tephroite (Mn2SiO4): calculated and measured properties

### Poisson's ratio
| source | value | notes |
|---|---|---|
| HSEsol | 0.323 | calculated |
| PBE+U | 0.32 | calculated |
| LAK | 0.322 | calculated |
| SCAN | 0.331 | calculated |
| DFT (PBEsol) | 0.347 | calculated |
| PBE0 | 0.32 | calculated |
| revPBE | 0.352 | calculated |
| r2SCAN meta-GGA | 0.325 | calculated |
| r²SCAN+U | 0.319 | calculated |
| BLYP | 0.394 | calculated |
| DFT (PBE) | 0.349 | calculated |
| BEEF-vdW | 0.331 | calculated |
| DFT-LDA | 0.347 | calculated |
| HSE06 hybrid DFT | 0.32 | calculated |
| lab | 0.314 | olivine, single crystal, 298 K, Hill average of single-crystal constants, resonance |
| lab | 0.315 | 300 K, isotropic aggregate average, from elastic constants |
| lab | 0.32 | single crystal, 295 K, Brillouin spectroscopy |

### Density
| source | value | notes |
|---|---|---|
| r²SCAN+U+rVV10 | 4.16 g/cm³ | calculated |
| r²SCANh | 4.18 g/cm³ | calculated |
| r²SCAN+U | 4.12 g/cm³ | calculated |
| r2SCAN meta-GGA | 4.17 g/cm³ | calculated |
| HSE06 hybrid DFT | 4.13 g/cm³ | calculated |
| lab | 4.11 g/cm³ | orthorhombic, 298 K |

### Transverse speed of sound
| source | value | notes |
|---|---|---|
| r²SCAN+D4 | 3.51 km/s | calculated |
| revPBE | 2.96 km/s | calculated |
| BLYP | 2.49 km/s | calculated |
| BEEF-vdW | 3.22 km/s | calculated |
| rVV10 | 2.91 km/s | calculated |
| optB88-vdW | 3.24 km/s | calculated |
| DFT (PBE) | 3.08 km/s | calculated |
| r²SCAN+U | 3.58 km/s | calculated |
| vdW-DF-cx | 3.23 km/s | calculated |
| SCAN | 3.46 km/s | calculated |
| DFT-LDA | 3.23 km/s | calculated |
| r²SCAN+rVV10 | 3.51 km/s | calculated |
| r2SCAN meta-GGA | 3.49 km/s | calculated |
| DFT (PBEsol) | 3.17 km/s | calculated |
| lab | 3.636 km/s | olivine, single crystal, 298 K, Hill average of single-crystal constants, resonance |